| crystal | space group | system | method | mean atomic volume [Å^3/atom] | observed |
|---|---|---|---|---|---|
| trigonal PbRu₂S₆ | P-31m, no. 162 | 4 GPa | HISS | 18 | - |
| NiMoO4 | Cmcm | spins parallel | rVV10+U | 13 | - |
| orthorhombic BaSr₂Cu₄ | Immm, no. 71 | - | PBEsol | 25 | - |
| monoclinic Hf₂WCr₂Mo | C2/m, no. 12 | - | OFR2 | 16 | - |
| rhombohedral Zr₂CoNiSi₂ | R-3m, no. 166 | - | r²SCAN+rVV10 | 17 | - |
| TaNbAsO7F | Amm2 | - | PBEsol | 11 | - |
| tetragonal HfCdGa₂ | P4/mmm, no. 123 | - | PBEsol | 18 | - |
| TiWO5 | Pmc21 | -0.75% uniaxial strain along [100] | PET-OMAD-S (machine-learned potential) | 16 | - |
| rhombohedral RuCoSi₄ | R-3m, no. 166 | - | PET-OMat-S (machine-learned potential) | 14 | - |
| Sb3Se4 | R-3m | -1.2% uniaxial strain along [11-20] | r²SCAN+D3(BJ) | 27 | - |
| monoclinic Bi₃As₅Te₆ | Pm, no. 6 | - | PBEsol | 28 | - |
| orthorhombic RaSr₂PdO₅ | Immm, no. 71 | - | PBEsol | 15 | - |
| rhombohedral cesium hexafluorobromate | R-3m, no. 166 | - | PBEsol | 19 | CsBrF6 (R-3): volume 17.48 Å³/atom (diffraction) |
| hexagonal CsBrF₂ | P6₃/mmc, no. 194 | - | r2SCAN | 31 | - |
| Fe3CoMnNi | P4mm | - | PBEsol | 11 | - |
| orthorhombic gallium(III) oxide | Pnma, no. 62 | +1.5% [100] uniaxial strain | rev-vdW-DF2 | 12 | unstrained Ga2O3 (C2/m): volume 10.44 Å³/atom (273 K, diffraction) |
| BaCaN4 | C2 | - | PBEsol | 15 | - |
| perovskite strontium molybdate(IV) | Pm-3m, no. 221 | - | HSE06 | 12 | - |
| Pt3Al | Pm-3m | +1.6% biaxial strain in the (110) plane | r2SCAN | 15 | - |
| orthorhombic Ag₂ZnSiS₂Te₂ | Fmm2, no. 42 | - | r2SCAN | 25 | - |
| orthorhombic Mo₃NbW₂Ag₂ | Pmm2, no. 25 | 3 GPa | r2SCAN | 16 | - |
| Ca2Ir4ZnGe3 | P-4m2 | - | r2SCAN | 18 | - |
| monoclinic C₁₀H₁₀Cl₄N₂Pt | C2/m, no. 12 | 1 GPa | HSE06+D3(BJ) | 11 | C10H10Cl4N2Pt (C2/m) at ambient pressure: volume 11.74 Å³/atom (173 K, diffraction) |
| B2 VRu | - | starting prototype: CsCl | r2SCAN | 13 | volume 13.37 Å³/atom (diffraction) |